According to DFT (PBE), PtRuP2S2 (P21) has a volume of 15.6 Å³/atom. According to r2SCAN+rVV10, C2I (Pmma) has a volume of 19.3 Å³/atom. According to r2SCAN+rVV10, FeWO4Cl (P4/nmm) has a volume of 16.3 Å³/atom. According to r2SCAN+rVV10, Rb3SeS2 (P31m) has a volume of 35.2 Å³/atom. At the r2SCAN+rVV10 level, Sr3PCl3 (Pm-3m) shows a volume of 30.7 Å³/atom. According to DFT (r2SCAN), Zr2Si (Pnma) has a volume of 19.9 Å³/atom. Experiment gives Zr2Si (I4/mcm) a volume of 19.29 Å³/atom (diffraction). According to DFT (PBE), EuTe2 (Pnma) has a volume of 31.6 Å³/atom. At the DFT (r2SCAN) level, W2OsB2 (P4/mnc) shows a volume of 11.2 Å³/atom.